Simulation summary

formula; symmetry; case; experimental value; functional; remark; V/N [Å³/atom]
CdCu2Se2SiTe2; C2; ε_[001] = -3%, uniaxial; -; r²SCAN; -; 25.0
CGaMo2; P-6m2; -; -; GGA-PBEsol; -; 12.8
Ni2AuIn; Fm-3m; -; -; GGA-PBEsol; -; 14.1
Ca4ClPSe2; I4/mmm; -; -; MACE-MPA-0 (machine-learned potential); -; 26.1
C2Cl16Si6; P-1; 1.5 GPa; -; r2SCAN+D3(BJ); -; 22.3
titanite-type CaGe2O5; C2/c; ε_biax = +2.4% in the (100) plane; unstrained CaGe2O5 (P1): volume 11.28 Å³/atom (diffraction); rigid-ion Morse (force field); -; 12.2
AgCu5Ru2; P3m1; -; -; LDA; -; 12.4
GeSi13; Cm; 1.5 GPa; -; PET-OMat-S (machine-learned potential); -; 20.3
Ge3Li4Sr; P4/mmm; -; -; HSE; -; 21.0
Cu2FeGeSe4; Pmn21; -; -; r²SCAN; not the ground state; 21.7
Zr3GeP; Cmcm; -; -; GGA-PBEsol; -; 19.4
VW4Ge3; I4/mcm; +0.75% biaxial strain in the (001) plane; -; r²SCAN; -; 14.9